The Cd_In defect in AgZnIn in No. 156 (1 in 9) was studied in v2-sregTM (remark: doubtful), where its near-Fermi-level density of states (DOS, window half-width ≈ 0.4 eV) equals 0.305 states/eV per atom.

Hf2Zr2Co2In5 in No. 10 was studied in PBEsol, where its near-Fermi-level density of states (DOS, window half-width ≈ 0.4 eV) equals 0.538 states/eV per atom.

Within PBEsol, Br substituting for Te (site 1 of 2) in Y8Bi3SbTe4 in R-3m (1 in 8) is found to have a near-Fermi-level density of states (DOS, window half-width ≈ 0.4 eV) of 0.445 states/eV per atom.

Within rev-vdW-DF2, SrRh4Si3 in P4/mmm is found to have a near-Fermi-level density of states (DOS, window half-width ≈ 0.4 eV) of 0.370 states/eV per atom.

Within PBEsol, La2AlInO2 in No. 99 is found to have a near-Fermi-level density of states (DOS, window half-width ≈ 0.4 eV) of 0.449 states/eV per atom and a LaInO–LaAlO mixing energy (P4/nmm endmembers as reference) of 2.777 meV atom⁻¹.

The neutral Pt_In defect (site 2 of 2) in Ti12PtIn3 in No. 123 (32-atom cell) was studied in MS-PBEl, where its near-Fermi-level density of states (DOS, window half-width ≈ 0.4 eV) equals 1.323 states/eV per atom.

Within LDA, the neutral Vac_Te defect (4-fold site) in BaMo6Te8 in No. 148 (30-atom cell) (remark: doubtful: the average over energy may be far from the value at the Fermi level itself, and can even change the other way) is found to have a near-Fermi-level density of states (DOS, window half-width ≈ 0.4 eV) of 0.367 states/eV per atom.

In the lab, FeAl (Pm-3m) shows an ordered moment of 0 μB (for Fe). Within HISS, B2 FeAl (remark: doubtful: the cell isn't fully relaxed) is found to have a near-Fermi-level density of states (DOS, window half-width ≈ 0.4 eV) of 0.594 states/eV per atom, a spin polarization near EF of -80.59 % and a maximum site-projected spin moment of 3.049 μB.

The P_C defect in HfZr2CN2 in No. 139 (1 in 5) was studied in PBEsol, where its near-Fermi-level density of states (DOS, window half-width ≈ 0.4 eV) equals 0.287 states/eV per atom.

The Zr_Sc defect in ScNi4As2 in No. 136 (1 in 4) was studied in HSE12, where its near-Fermi-level density of states (DOS, window half-width ≈ 0.4 eV) equals 0.442 states/eV per atom.

A neutral Ge-on-Ca antisite in Ca3Ru4Ge4 in I-43m (44-atom cell) was studied in LDA, where its near-Fermi-level density of states (DOS, window half-width ≈ 0.4 eV) equals 0.549 states/eV per atom.

The neutral Vac_Ca defect in CaMnAsH in No. 129 (32-atom cell) was studied in SOGGA, where its near-Fermi-level density of states (DOS, window half-width ≈ 0.4 eV) equals 0.633 states/eV per atom, its spin polarization near EF equals 1.83 %, its M_tot per cell equals 24.38 μB and its maximum site-projected spin moment equals 3.178 μB.

The Hf_Zr defect in Zr2V3Ru in No. 194 (1 in 12) was studied in BLYP, where its near-Fermi-level density of states (DOS, window half-width ≈ 0.4 eV) equals 1.077 states/eV per atom.

Within r2SCAN, a neutral Ga vacancy (site 2 of 3) in Ir6CoGa5 in Immm (24-atom cell) is found to have a near-Fermi-level density of states (DOS, window half-width ≈ 0.4 eV) of 0.395 states/eV per atom, a spin polarization near EF of -13.50 %, a M_tot per cell of 4.472 μB and a maximum site-projected spin moment of 1.942 μB.

In substituting for Pd in Hf3Pd3Zn2 in P63/mcm (1 in 12) was studied in HSE12s, where its near-Fermi-level density of states (DOS, window half-width ≈ 0.4 eV) equals 0.479 states/eV per atom.

VMoNi12In2 in I4/mmm was studied in vdW-DF3-opt2, where its near-Fermi-level density of states (DOS, window half-width ≈ 0.4 eV) equals 0.783 states/eV per atom.